Calculated properties

optB88-vdW run on rhombohedral Hf3S2SeTe3 in R3, -3% biaxial strain in the (0001) plane finished: density of states within about 0.2 eV of the Fermi energy = 0.274 states/eV per atom
BLYP run on AgGa3As2S2 in P-4m2 finished: lowest q = 0 optical phonon frequency ν_opt (minus sign if imaginary) = 40.98 cm⁻¹
MACE-MPA-0 (machine-learned potential) run on La2CuSi in Pmmm (remark: doubtful: it relaxed to a cell whose proportions differ from the given one's by over 8%) finished: volume = 25.0 Å³ per atom
HSE run on rhombohedral Mn2InSbO6 in R3 (remark: not the ground state) finished: largest local magnetic moment (spin contribution) = 4.386 μ_B; vs experiment: Mn2InSbO6 (alloy, R3): ordered moment = 3.2 μB (for Mn, 2 K, neutron powder diffraction)
r²SCAN run on trigonal Hg2Mg4S3Se3 in P3m1 finished: theoretical band gap = 1.24 eV
HISS run on orthorhombic intermetallic TiAl3 in Pmmm, on the lattice of NiAl3 finished: theoretical band gap = 0.00 eV; vs experiment: unstrained TiAl3 (phase not stated): band gap = 0 eV (metallic, no gap)
DFT-LDA run on tetragonal Cd3SeTe2 in I-4m2 finished: theoretical minimum direct energy gap = 0.537 eV
DFT-LDA run on rhombohedral Zn3In2O6 (zinc indium oxide) in R3m, +3% biaxial strain in the (0001) plane finished: strain energy per atom = 19.13 meV atom⁻¹, direction-averaged in-plane stress σip (positive for tension) = 7.689 GPa